{"formula": "CaCdC2N4", "sg": "R-3m", "case": "1 + 1 superlattice", "xc": "DFT (PBEsol)", "average high-frequency dielectric constant": 3.944, "κph ∥ c at room temperature [W/m·K]": 4.642, "long-wavelength refractive index n∞ averaged over polarisation directions": 1.986, "birefringence Δn (ne − no)": 0.598}
{"formula": "GaAl4BP6", "sg": "Cm", "xc": "DFT (PBEsol)", "lowest zone-centre optic mode frequency (negative when imaginary) [cm⁻¹]": 81.93}
{"formula": "La4Y2O9", "sg": "P3m1", "xc": "rev-vdW-DF2", "remark": "doubtful: it includes the strain energy of another functional's geometry", "heat of formation [eV per atom]": -3.68}
{"formula": "Ag2Ni2SbSn", "sg": "P4mm", "case": "using the Ag2Au2SnSb cell parameters", "xc": "OFR2", "electronic density of states near the Fermi level (within about 0.2 eV) [states/eV per atom]": 0.612}
{"formula": "O2Si", "sg": "Pna2_1", "xc": "rigid-ion Morse (force field)", "remark": "doubtful", "atomic volume [Å3/atom]": 15.1, "expt.": "O2Si (P3221): volume 12.56 Å³/atom (298 K, diffraction)"}
{"formula": "NiCd2Zn3O6", "sg": "R3", "xc": "DFT (PBEsol)", "computed Eg [eV]": 0.00}
{"formula": "HfIn2Pd", "sg": "P4/mmm", "xc": "vdW-DF3-opt1", "atomic volume [Å3/atom]": 19.1}
{"formula": "1T-TiS2", "sg": "P-3m1", "case": "-2% uniaxial strain along [11-20]", "xc": "r²SCAN+D3(BJ)", "remark": "without LO-TO splitting", "highest-frequency Γ mode without LO–TO splitting [cm⁻¹]": 388}
{"formula": "AuBiGe", "sg": "P3m1", "xc": "WC", "heat of formation [eV per atom]": 0.10}
{"formula": "Br3Cu2IK6", "sg": "C2", "case": "using the K6Au2IBr3 cell parameters", "xc": "MS-B86bl", "computed minimum direct band gap [eV]": 2.535}
{"formula": "RbMgTlF4", "sg": "I4mm", "case": "-2.4% biaxial strain in the (001) plane", "xc": "DFT (PBEsol)", "static dielectric constant": 13.4}
{"formula": "Ba2BiLaO6", "sg": "Fm-3m", "xc": "DFT (r2SCAN)", "lowest zone-centre optic mode frequency (negative when imaginary) [cm⁻¹]": -141.6}
{"formula": "BrCdCl2K", "sg": "P4/mmm", "xc": "MS2", "atomic volume [Å3/atom]": 29.4}
{"formula": "CrCuTe4", "sg": "P2/m", "xc": "PET-OMat-S (machine-learned potential)", "heat of formation [eV per atom]": -0.12}
{"formula": "HgKLiTe2", "sg": "I-4m2", "xc": "DFT (PBEsol)", "directionally averaged hole effective mass (harmonic mean) [m0]": 0.148, "arithmetic mean of the Voigt and Reuss shear moduli [GPa]": 8.20, "VRH-averaged elastic modulus E [GPa]": 21.88, "elastic stiffness constant C11 [GPa]": 48.32, "elastic stiffness constant C12 [GPa]": 6.87}
{"formula": "C54 Ge2Ti", "case": "(100) biaxial strain, ε = -1%", "xc": "DFT (r2SCAN)", "remark": "without LO-TO splitting", "highest-frequency Γ mode without LO–TO splitting [cm⁻¹]": 329}